Relaxed structures from a DFT study of interstitial F in PbTiO3 (P4mm)

They can include metastable forms and reference structures, such as a clean host or a free molecule. Learned potentials proposed many of the starting structures, and made any amorphous part.

A periodic cell (FO36Pb12Ti12, charge +3), relaxed in r2SCAN with forces of up to 0.23 eV/Å left:
61
Lattice="7.6846 -3.8423 4.4826 3.8423 7.6846 -4.4826 -3.8423 7.6846 4.4826" pbc="T T T"
O 3.877 5.671 -2.827
Ti 5.826 5.747 -2.385
O 1.556 9.979 -0.731
O 5.805 5.719 -0.625
O 1.905 5.789 -0.583
O 1.947 1.907 -0.4
Pb 3.875 7.525 -0.081
Pb 3.938 3.861 0.062
Pb 7.708 3.872 0.053
Pb 0.008 7.724 0.074
Pb -0.02 15.259 0.069
Pb 0.024 11.464 0.284
O 4.021 9.615 1.126
O 7.732 5.807 1.446
O 5.82 7.709 1.428
O 7.748 1.866 1.599
O 1.967 3.86 1.637
O 3.915 5.825 1.648
O 1.97 7.737 1.636
O 1.924 11.459 1.623
O 1.934 -0.046 1.662
O 5.774 -0.045 1.682
O 0.016 1.935 1.708
O 3.879 1.904 1.651
O 9.642 3.835 1.696
O 5.839 3.884 1.682
O 0.022 5.763 1.712
O -0.007 9.617 1.698
Ti 1.914 1.942 1.771
Ti 5.88 5.842 2.009
Ti 9.575 5.842 2.008
Ti 5.807 1.925 2.06
Ti 9.601 1.928 2.141
Ti 1.976 5.775 2.092
Ti 5.952 9.509 2.053
Ti 1.919 9.566 2.216
Ti -1.909 9.559 2.284
O 3.91 9.594 2.586
F 2.02 1.969 3.687
O 5.863 1.941 3.821
O -2.148 5.444 3.811
O 6.149 6.098 3.767
O 6.309 9.172 3.827
O 5.807 -1.965 3.874
O 1.994 5.749 3.852
O 1.749 9.562 3.975
Pb 3.95 0.005 4.31
Pb -0.019 3.969 4.379
Pb 7.686 0.102 4.461
Pb 3.896 3.875 4.543
Pb 3.942 7.617 4.575
Pb 0.136 7.659 4.568
O 3.912 1.896 5.928
O 5.798 0.015 5.952
O 0.034 5.658 6.125
O 2.058 3.776 6.179
O 5.785 3.847 6.241
O 3.931 5.757 6.197
O 5.848 7.636 6.188
Ti 5.778 1.873 6.538
Ti 1.983 5.701 6.604

A periodic cell (FO69Pb23Ti23, charge +3), relaxed in r2SCAN:
116
Lattice="-11.5269 3.8423 0 0 -11.5269 4.4826 -3.8423 7.6846 8.9651" pbc="T T T"
Pb -0.041 -0.043 0.075
O -1.94 -0.04 1.633
O -3.839 1.911 1.639
O -9.626 3.823 1.607
O -3.842 -1.97 1.705
O -9.596 -0.01 1.653
O -5.74 -0.031 1.657
O -11.563 1.882 1.66
O -7.669 1.913 1.69
Ti -9.612 -1.913 2.114
Ti -9.613 1.899 2.079
Ti -5.728 1.909 2.116
Ti -1.929 1.936 2.069
Ti -5.769 -1.897 2.17
Ti -1.921 -1.902 2.156
F -9.614 5.765 3.66
O -9.641 1.897 3.837
O -1.948 1.907 3.815
O -1.921 -5.742 3.947
O -9.6 -1.865 3.873
O -5.771 -1.871 3.928
O -1.911 -1.889 3.918
O -5.714 1.901 3.877
O -9.621 -5.78 4.048
O -5.732 -5.785 3.969
Pb -11.571 3.727 4.436
Pb -7.636 3.824 4.363
Pb -7.688 -0.001 4.549
Pb -3.788 3.812 4.548
Pb -7.606 -7.749 4.555
Pb -3.836 -7.681 4.58
Pb -11.572 -3.753 4.553
Pb -3.816 -3.792 4.614
Pb -7.614 -3.74 4.562
Pb -11.495 0.032 4.618
Pb -3.835 0.052 4.629
O -11.363 5.765 5.693
O -7.695 1.981 5.969
O -5.779 3.849 5.96
O -9.586 3.866 5.964
O -7.672 5.73 5.967
O -11.536 -5.792 6.071
O -7.682 -5.763 6.124
O -9.617 -3.826 6.112
O -5.751 -7.691 6.178
O -1.905 -7.66 6.17
Ti -9.595 -5.743 6.228
O -3.82 -5.739 6.172
O -5.754 -3.804 6.154
O -1.912 -3.797 6.205
O -11.514 -1.89 6.167
O -7.68 -1.913 6.172
O -3.831 -1.859 6.204
O -9.578 0.052 6.218
O -11.499 1.979 6.214
O -13.409 3.907 6.188
O -3.834 5.722 6.23
O -13.372 7.64 6.192
O -5.804 0.059 6.258
O -3.881 1.968 6.26
O -9.56 7.625 6.252
Ti -5.793 5.7 6.54
Ti -5.733 -5.737 6.577
Ti -1.915 -5.722 6.617
Ti -9.591 -1.873 6.617
Ti -5.749 -1.881 6.648
Ti -9.555 2.011 6.552
Ti -5.852 1.996 6.553
Ti -9.457 5.67 6.594
Ti -1.908 -1.881 6.656
Ti -13.522 5.758 6.754
O -11.48 5.741 7.15
O -5.731 -5.719 8.335
O -9.302 2.241 8.309
O -6.134 2.287 8.307
O -6.034 5.484 8.29
O -5.759 -1.957 8.409
O -13.411 -1.892 8.391
O -9.602 -1.92 8.377
O -13.478 1.97 8.415
O -9.1 5.311 8.365
O -13.4 9.544 8.401
O -13.673 5.725 8.514
Pb -7.632 -3.787 9.015
Pb -11.555 -3.703 8.951
Pb -3.899 3.812 9.037
Pb -7.679 7.65 9.027
Pb -3.837 -3.853 9.105
Pb -3.804 -0.06 9.124
Pb -11.559 -0.013 9.139
Pb -7.7 0.02 9.075
Pb -11.502 3.802 9.112
Pb -11.55 7.73 9.075
Pb -7.693 3.817 9.268
O -11.512 -1.921 10.608
O -7.684 -1.927 10.632
O -7.694 1.965 10.637
O -5.853 3.84 10.621
O -11.511 5.723 10.639
O -5.782 -3.875 10.68
O -3.835 -1.943 10.727
O -13.424 0.002 10.715
O -9.586 0.017 10.661
O -5.798 0.014 10.691
O -3.89 1.958 10.695
O -13.493 3.81 10.723
O -9.551 3.825 10.691
O -11.531 1.936 10.751
Ti -13.45 -1.962 11.128
Ti -9.587 -1.986 11.095
Ti -5.777 -1.941 11.121
Ti -13.457 1.911 11.217
Ti -9.624 1.889 11.184
Ti -5.754 1.895 11.158
O -9.619 -1.933 12.853
O -5.798 -1.943 12.874

A periodic cell (FO36Pb12Ti12, charge +3), relaxed in HSE06 with forces of up to 0.17 eV/Å left:
61
Lattice="7.6846 -3.8423 4.4826 3.8423 7.6846 -4.4826 -3.8423 7.6846 4.4826" pbc="T T T"
Pb 3.822 7.579 -4.38
O 3.873 5.662 -2.841
Ti 5.827 5.754 -2.399
O 1.526 10.011 -0.758
O 5.81 5.726 -0.678
O 1.911 5.789 -0.609
O 1.936 1.906 -0.432
Pb -0.003 3.943 0.008
Pb 3.889 7.519 -0.042
Pb 3.94 3.867 0.1
Pb 7.707 3.88 0.09
Pb 0.004 7.722 0.117
Pb 0.005 11.463 0.324
O 4.032 9.612 1.13
O 7.729 5.803 1.446
O 5.827 7.706 1.429
O 1.929 -0.043 1.643
O 3.875 1.902 1.63
O 7.75 1.863 1.61
O 1.972 3.856 1.626
O 1.961 7.74 1.646
O 1.894 11.458 1.595
O 5.775 -0.048 1.667
O 0.017 1.941 1.705
O 9.639 3.839 1.707
O 5.842 3.886 1.679
O 0.022 5.758 1.706
O 3.916 5.827 1.653
O -0.012 9.631 1.68
Ti 1.907 1.953 1.768
Ti 5.885 5.848 2.034
Ti 9.56 5.862 2.03
Ti 5.805 1.928 2.062
Ti 1.976 5.773 2.098
Ti 5.975 9.49 2.076
Ti 9.596 1.94 2.153
Ti 1.927 9.559 2.221
Ti -1.921 9.555 2.289
O 3.923 9.6 2.563
F 2.017 1.961 3.648
O 6.162 6.104 3.746
O 5.802 -1.962 3.836
O 5.85 1.936 3.781
O -2.13 5.455 3.785
O 1.993 5.738 3.816
O 6.354 9.121 3.799
O 1.753 9.564 3.936
Pb 3.952 -0.001 4.335
Pb -0.027 3.966 4.404
Pb 3.893 3.867 4.588
Pb 3.943 7.619 4.607
Pb 0.134 7.668 4.593
O 5.798 0.013 5.949
O 3.918 1.893 5.928
O 0.03 5.652 6.118
O 2.069 3.768 6.19
O 5.787 3.852 6.249
O 3.932 5.765 6.205
O 5.856 7.637 6.18
Ti 5.778 1.87 6.56
Ti 1.978 5.691 6.607

A periodic cell (FO36Pb12Ti12, charge +3), relaxed in DD-RSH-CAM with forces of up to 0.14 eV/Å left:
61
Lattice="7.6846 -3.8423 4.4826 3.8423 7.6846 -4.4826 -3.8423 7.6846 4.4826" pbc="T T T"
Pb 3.813 7.592 -4.363
O 3.872 5.657 -2.857
Ti 5.825 5.757 -2.41
O 1.523 10.024 -0.768
O 5.813 5.734 -0.702
O 1.919 5.791 -0.623
O 1.942 1.911 -0.437
Pb -0.006 3.951 0.019
Pb 3.9 7.504 -0.022
Pb 3.955 3.878 0.11
Pb 7.702 3.879 0.1
Pb 0.008 7.716 0.144
Pb -0.007 11.453 0.33
O 4.045 9.607 1.129
O 5.832 7.703 1.445
O 7.732 5.801 1.451
O 1.924 -0.044 1.617
O 3.877 1.905 1.61
O 7.75 1.862 1.624
O 1.976 3.853 1.613
O 1.885 11.455 1.58
O 5.775 -0.051 1.663
O 0.017 1.948 1.684
O 9.636 3.841 1.706
O 5.848 3.887 1.68
O 0.019 5.753 1.698
O 3.921 5.826 1.657
O 1.96 7.741 1.653
O -0.012 9.638 1.68
Ti 1.907 1.951 1.752
Ti 5.889 5.851 2.042
Ti 9.562 5.867 2.034
Ti 5.804 1.927 2.059
Ti 1.977 5.769 2.093
Ti 5.973 9.484 2.09
Ti 9.598 1.943 2.152
Ti 1.928 9.557 2.224
Ti -1.924 9.556 2.292
O 3.921 9.596 2.546
F 2.016 1.952 3.605
O 6.173 6.107 3.74
O 5.776 -1.947 3.826
O 5.834 1.928 3.766
O -2.119 5.454 3.776
O 1.994 5.728 3.798
O 6.364 9.1 3.793
O 1.751 9.568 3.924
Pb 3.95 0.001 4.345
Pb -0.024 3.971 4.425
Pb 3.882 3.865 4.629
Pb 3.933 7.622 4.636
Pb 0.149 7.67 4.598
O 3.915 1.892 5.944
O 5.792 0.015 5.955
O 0.027 5.655 6.115
O 2.072 3.766 6.204
O 3.93 5.77 6.218
O 5.861 7.635 6.179
O 5.789 3.855 6.256
Ti 5.777 1.873 6.564
Ti 1.97 5.687 6.608
